First-principles data

According to DFT (PBEsol), the (100) Al5 As2 Sb3 surface in No. 119 (4.2 Å thick film) has an electron affinity of 3.87 eV.
According to HSE06@PBE, the (11-20) Be1 S3 Zn2 surface in No. 156 (5.5 Å thick film) has an electron affinity of 3.42 eV.
According to HSE06@PBE, the (0001) Ca1 Mg2 Sb2 surface in No. 164 (14.9 Å thick film) has an electron affinity of 2.33 eV.
When InSe (layered, R3m) is measured, the electron affinity is 4.45 eV (few layers). According to r2SCAN+D3(BJ), an isolated sheet of beta-indium(II) selenide (layer count 1) has an electron affinity of 4.25 eV.